PbHgSTe (I-4m2) by SevenNet-l3i5 (machine-learned potential) -> formation energy -0.19 eV/atom
CGe8Si3 (P3m1) by r2SCAN -> volume 20.2 Å³/atom
Ca2ScAg4Ge3 (calcium scandium silver germanide) (P-4m2), using the Ca2ScPd4Ge3 cell parameters by r2SCAN -> elastic constant C33 163.1 GPa, elastic constant C44 13.82 GPa, Poisson's ratio (Hill average) 0.401, longitudinal speed of sound in a polycrystal 4.565 km/s, transverse speed of sound in a polycrystal 1.853 km/s, elastic Debye temperature 232.8 K
Ca-Mg-Lu compound CaMg6Lu (P-6m2) by PBEsol -> lowest optical phonon at the zone centre (negative if imaginary) 60.71 cm⁻¹
Ge5Te7 (C2/m), using the Ge5Se7 cell parameters by PBEsol (remark: doubtful) -> density of states within about 0.4 eV of the Fermi level 0.465 states/eV per atom
Ir-Cu-Al compound IrCuAl2 (Cmme), ε_[010] = -1.6%, uniaxial by r2SCAN -> volume 13.2 Å³/atom
La-Pb compound LaPb2 (Cmmm) by SevenNet-l3i5 (machine-learned potential) (remark: doubtful: it relaxed to a cell whose proportions differ from the given one's by over 8%) -> shear modulus (Hill average) 15.18 GPa, Young's modulus (Hill average) 41.18 GPa, Poisson's ratio (Hill average) 0.356, longitudinal speed of sound in a polycrystal 2.659 km/s, transverse speed of sound in a polycrystal 1.257 km/s, elastic Debye temperature 132.8 K
Zn3SSeTe (Imm2), ε_[010] = +1.5%, uniaxial by r2SCAN -> lattice constant a 4.062 Å, lattice constant b 4.123 Å, lattice constant c 16.89 Å, density 5.102 g/cm³, mean distance to the nearest neighbour 2.449 Å, shortest distance from Se to its first shell of neighbours 2.467 Å
BNH2 (P4_32_12), pressurized to 1 GPa by r2SCAN+D3(BJ) -> calculated band gap 5.25 eV
α-tin selenide (Pnma), ε_[001] = -0.75%, uniaxial by r2SCANh -> calculated band gap 1.28 eV; vs lab value: unstrained SnSe (orthorhombic (GeS-type, Pnma)): band gap = 0.89 eV (single crystal, 300 K, optical absorption)
C12H4Cl4S4 (P2_1/c), pressurized to 4 GPa by HSE06+D3(BJ) -> calculated smallest direct gap 3.253 eV, hole mass (harmonic mean over directions) 3.888 m_e
BaSrGeAs2 (P21), -0.75% biaxial strain in the (001) plane by r2SCAN -> mean electron effective mass 0.51 m_e